When ZnGaAsS (R3m) is calculated with HSE06, the theoretical smallest direct gap is 1.54 eV and the theoretical band gap with SOC is 1.42 eV.
We ran r2SCAN0 on Sc8SnSi7O28 (P1) (no spin) and found that its theoretical smallest direct gap is 7.36 eV and its mass per unit volume is 3.65 g/cm^3.
We ran HSE06 on delafossite silver aluminate (No. 166) and found that its theoretical smallest direct gap is 4.16 eV, its theoretical band gap with SOC is 2.83 eV, its mass per unit volume is 6.28 g/cm^3 and its energy relative to the most stable decomposition products is -32 meV/atom. Experimentally, it has a band gap of 3.2 eV (3-layer polytype, powder, diffuse reflectance).
We ran HSE06 on wurtzite GaP (P63mc) and found that its theoretical smallest direct gap is 2.17 eV and its theoretical band gap with SOC is 2.13 eV. Experiment gives GaP (P63mc) a band gap of 2.19 eV (nanostructure, film, 10 K, photoluminescence excitation).